DFT results

SrZn2SiAs (space group I4mm) by HSE06 -> min. optical phonon freq. at Γ (imag. as negative) 39.46 cm-1
SrYInSnO6 (space group R3, No. 146) by PBEsol -> min. optical phonon freq. at Γ (imag. as negative) 108.2 cm-1, mean clamped-ion dielectric constant 4.341, orientationally averaged refractive index in the long-wavelength limit 2.084, optical anisotropy Δn (ne − no) -0.066
Na3Pd (space group I4/mmm) by HSE06 -> min. optical phonon freq. at Γ (imag. as negative) 71.63 cm-1
CMo2 (space group P-3m1, No. 164), under biaxial strain of +1.5% in the (10-10) plane, other dimensions fixed by PBEsol -> min. optical phonon freq. at Γ (imag. as negative) 189.8 cm-1
RbBiSeTe (space group R3m) by r2SCAN -> min. optical phonon freq. at Γ (imag. as negative) 48.70 cm-1, mean clamped-ion dielectric constant 9.077, orientationally averaged refractive index in the long-wavelength limit 3.013
CaMg2Cu4 (space group I4/mmm) by PET-OMAD-S (machine-learned potential) -> min. optical phonon freq. at Γ (imag. as negative) -39.88 cm-1
CaLaPd2As2 (space group P-3m1, No. 164), ε_[11-20] = +1.2%, uniaxial by PBEsol -> min. optical phonon freq. at Γ (imag. as negative) 58.93 cm-1
wulfenite (lead molybdate) (space group I41/a, No. 88), pressure: 3 GPa by PBEsol -> min. optical phonon freq. at Γ (imag. as negative) 68.42 cm-1, κl,avg (300 K) 2.092 W m-1 K-1, κL (⊥ c, 300 K) 2.178 W m-1 K-1, lattice contribution to the c-axis thermal conductivity at 300 K 1.920 W m-1 K-1, orientation-averaged phonon thermal conductivity at 300 K for isotopically pure material 2.097 W m-1 K-1; vs observed: PbMoO4 (I41/a) at ambient pressure: thermal conductivity 1.5 W/(m K) (same along a and c), thermal conductivity 1.5 W/(m K) (295 K, quoted from Pinnow et al.), thermal conductivity 1.5 W/(m K) (along c)
Y2RuCo3 (space group R-3m), on the lattice of Sc2RuCo3 by PBEsol -> min. optical phonon freq. at Γ (imag. as negative) 116.2 cm-1
Hf2AlO (space group P63/mmc) by PBEsol -> min. optical phonon freq. at Γ (imag. as negative) 60.59 cm-1, ρph(300 K) in the ab plane 55.47 μΩ-cm, c-axis ρe-ph at 300 K 77.11 μΩ-cm, EPC constant λ 0.565, electron mean free path (EMFP) at 300 K 3.131 nm
Ag3NbS2TeSe (space group Cm), +1% biaxial strain in the (001) plane by PBEsol -> min. optical phonon freq. at Γ (imag. as negative) 45.25 cm-1, mean clamped-ion dielectric constant 6.185, orientationally averaged refractive index in the long-wavelength limit 2.487
K2CoF2Br2 (space group C2/m, No. 12), +2% biaxial strain parallel to (001) by HSE06 -> min. optical phonon freq. at Γ (imag. as negative) 58.37 cm-1
Ca2Hf3O8 (space group C2/m, No. 12), strained +2.25% in shear between [100] and [010] by PBEsol -> min. optical phonon freq. at Γ (imag. as negative) 86.26 cm-1, mean clamped-ion dielectric constant 3.904, orientationally averaged refractive index in the long-wavelength limit 1.976
TiNbAu (space group P4/nmm, No. 129), ε_[100] = +1.6%, uniaxial by PBEsol -> min. optical phonon freq. at Γ (imag. as negative) 81.66 cm-1
CrTiWN3 (space group P3m1, No. 156) by PBEsol -> min. optical phonon freq. at Γ (imag. as negative) 150.4 cm-1
BaB2GeO6 (space group R-3, No. 148), ε_[0001] = -0.75%, uniaxial by PBEsol -> min. optical phonon freq. at Γ (imag. as negative) 101.6 cm-1, mean clamped-ion dielectric constant 3.358, orientationally averaged refractive index in the long-wavelength limit 1.833, optical anisotropy Δn (ne − no) -0.115
MnFeIn2 (space group Fm-3m, No. 225) by PBEsol -> min. optical phonon freq. at Γ (imag. as negative) 123.4 cm-1
SrBi2S6 (space group P-31m, No. 162), ε = +2% along [1-100], all other strain components zero by SevenNet-l3i5 (machine-learned potential) -> min. optical phonon freq. at Γ (imag. as negative) 52.24 cm-1
Ta3Co2In3 (space group P-62m, No. 189) by PBEsol -> min. optical phonon freq. at Γ (imag. as negative) 82.85 cm-1
Cs2Pb2I2Cl3Br (space group Amm2, No. 38), strained +5.4% in shear between [100] and [001] by CAM-B3LYP -> min. optical phonon freq. at Γ (imag. as negative) 11.92 cm-1
YInSe2 (space group R3m, No. 160) by SevenNet-l3i5 (machine-learned potential) -> min. optical phonon freq. at Γ (imag. as negative) 14.95 cm-1
Li3BiTe4 (space group Cmmm, No. 65) by PBEsol -> min. optical phonon freq. at Γ (imag. as negative) 35.92 cm-1
SrPtZn2 (space group R3m, No. 160) by PET-OMat-S (machine-learned potential) -> min. optical phonon freq. at Γ (imag. as negative) 69.90 cm-1
Cs2NaGaF6 (space group Fm-3m) by PBEsol -> min. optical phonon freq. at Γ (imag. as negative) 78.31 cm-1, mean clamped-ion dielectric constant 2.393, orientationally averaged refractive index in the long-wavelength limit 1.547, optical anisotropy Δn (ne − no) 0.000
Zn5S3SeTe (space group R3m, No. 160) by r2SCAN -> min. optical phonon freq. at Γ (imag. as negative) 37.02 cm-1, κl,avg (300 K) 9.778 W m-1 K-1, κL (⊥ c, 300 K) 11.35 W m-1 K-1, orientation-averaged phonon thermal conductivity at 300 K for isotopically pure material 10.13 W m-1 K-1
KNaSbH (space group P3m1, No. 156) by PBEsol -> min. optical phonon freq. at Γ (imag. as negative) 54.10 cm-1, mean clamped-ion dielectric constant 6.271, orientationally averaged refractive index in the long-wavelength limit 2.504
Sr2Ca2Mg2AsP3 (space group Cm, No. 8), strained +2.25% in shear between [001] and [010] by r2SCAN -> min. optical phonon freq. at Γ (imag. as negative) 83.99 cm-1
YCu4Zn2 (space group I4/mmm, No. 139), +1.5% biaxial strain parallel to (001) by r2SCAN -> min. optical phonon freq. at Γ (imag. as negative) 96.16 cm-1
Al5Bi2As2Sb (space group R3m, No. 160) by PET-OMAD-S (machine-learned potential) -> min. optical phonon freq. at Γ (imag. as negative) 27.51 cm-1
CuAl3P2S2 (space group P-4m2, No. 115) by PET-OMat-S (machine-learned potential) -> min. optical phonon freq. at Γ (imag. as negative) 78.33 cm-1, κl,avg (300 K) 9.090 W m-1 K-1, κL (⊥ c, 300 K) 11.07 W m-1 K-1, lattice contribution to the c-axis thermal conductivity at 300 K 5.122 W m-1 K-1, orientation-averaged phonon thermal conductivity at 300 K for isotopically pure material 9.124 W m-1 K-1
WRu2Pt (space group P4/mmm) by PBEsol -> min. optical phonon freq. at Γ (imag. as negative) 50.40 cm-1, ρph(300 K) in the ab plane 9.901 μΩ-cm, c-axis ρe-ph at 300 K 11.52 μΩ-cm, EPC constant λ 0.296, electron mean free path (EMFP) at 300 K 12.36 nm
SrPtO3 (space group P63mc, No. 186) by PBEsol -> min. optical phonon freq. at Γ (imag. as negative) -137.8 cm-1, mean clamped-ion dielectric constant 4.944, orientationally averaged refractive index in the long-wavelength limit 2.224